Computed values

At the LDA level, ordered Co$_2$In$_{0.5}$Ga$_{0.5}$ in P$\bar{6}$m2, #187 shows a formation energy of 0.11 eV per atom. According to GGA-PBEsol, Al$_5$PAs$_2$Sb$_2$ in R3m, #160 has a hole mass (harmonic mean over directions) of 0.229 m_e. At the r²SCAN level, ordered Al$_{0.75}$In$_{0.25}$N in Cm, #8 (uniaxially strained by +0.75% along [010]) (remark: doubtful) shows a hole mass (harmonic mean over directions) of 1.032 m_e. According to LDA, ScTaCd$_2$As$_2$ in F222, #22 (in the ScTaGa$_2$As$_2$ lattice) has a density of states within about 0.2 eV of the Fermi level of 0.688 states/eV per atom. According to r²SCAN, tetragonal SrSnO$_3$ in I4/mcm, #140 (+1.5% isotropic strain within the (100) plane) has an energy relative to the unstrained cell of 5.279 meV/atom and a mean in-plane stress, positive in tension of 4.422 GPa. At the r²SCAN level, Ag2Cu3AuSn2 in Pm (+1% biaxial strain in the (001) plane) shows a density of states within about 0.2 eV of the Fermi level of 0.253 states/eV per atom. According to PET-OMAD-S (machine-learned potential), Ca$_4$Au$_2$PbBi in R$\bar{3}$m, #166 (remark: without LO-TO splitting) has a highest zone-center phonon frequency of 183 cm⁻¹. In the lab, ZrO2 (P21/c) at ambient pressure shows a volume of 11.88 Å³/atom (diffraction). At the GGA-PBEsol level, monoclinic ZrO$_2$ in P2$_1$/c, #14 (under 12 GPa pressure) shows a volume of 10.8 Å³ per atom.